MnNiAg2 (P4/mmm) by LDA -> energy of formation 0.41 eV per atom
SnHfGa2Cu2O8 (Imm2, #44) by WC (remark: doubtful: it includes the strain energy of another functional's geometry) -> energy of formation -1.63 eV per atom
cubic perovskite CaNbO3 (Pm-3m) by SevenNet-0 (machine-learned potential) -> energy of formation -2.68 eV per atom
Ru2NbN3 (P-3m1) by optB88-vdW (remark: doubtful: it includes the strain energy of another functional's geometry) -> energy of formation -0.12 eV per atom
Li2Mn3NbO8 (Cc) by PBE+U -> energy of formation -2.37 eV per atom
PdCoB (Ima2, #46) by PBEsol -> energy of formation -0.09 eV per atom
CuPdMgCa2 (Imm2, #44) by PBE -> energy of formation -0.39 eV per atom
ZrHf3CN3 (R3m, #160) by PBEsol (remark: doubtful: it includes the strain energy of another functional's geometry) -> energy of formation -1.73 eV per atom
CrTaCN (P3m1, #156) by PBEsol -> energy of formation -0.47 eV per atom
ordered AlP0.5As0.5 (R3m, #160) by r2SCAN+D3(BJ) -> energy of formation -0.66 eV per atom
Mn2Zr (Fd-3m, #227) by r2SCAN -> energy of formation -0.01 eV per atom [experimental value: Mn2Zr (P63/mmc): formation enthalpy = -74.1 kJ/mol (powder, high-temperature direct synthesis calorimetry)]
B2 PdAl by PET-MAD-S 1.6 (machine-learned potential) -> energy of formation -0.90 eV per atom [experimental value: PdAl (phase not stated): formation enthalpy = -180 kJ/mol]
V2CO (R-3m) by r2SCAN (remark: doubtful: it includes the strain energy of another functional's geometry) -> energy of formation -1.32 eV per atom
FeNi4Co3 (P2/m, #10) by SevenNet-0 (machine-learned potential) -> energy of formation -0.01 eV per atom
RuPdPtCo (Pmmm, #47) by PBEsol (remark: doubtful: it includes the strain energy of another functional's geometry) -> energy of formation 0.18 eV per atom
VLi2Se2 (P-4m2, #115), spins ferromagnetic by LAK (remark: doubtful: it includes the strain energy of another functional's geometry) -> energy of formation -1.05 eV per atom